First-principles data

LiCd2InSe4 in I-42m (+1.5% biaxial strain in the (001) plane) was studied in HSE, where its V/N equals 28 Å^3/atom.
Within rigid-ion Morse (force field), alpha-PbO2-type tin dioxide (-1.2% [001] uniaxial strain) is found to have a V/N of 12 Å^3/atom. Experiment gives unstrained SnO2 (P42/mnm) a volume of 11.91 Å³/atom (diffraction).
Within optB88-vdW, 4H-zinc sulfide (+5.4% shear deformation between [0001] and [1-100]) is found to have a computed smallest valence-to-conduction band gap at the same k-point of 2.026 eV. In experiments on unstrained ZnS (4H, P63mc), the band gap is 3.85 eV.
CuGaTeS in Cc was studied in B3PW91, where its computed smallest valence-to-conduction band gap at the same k-point equals 1.916 eV.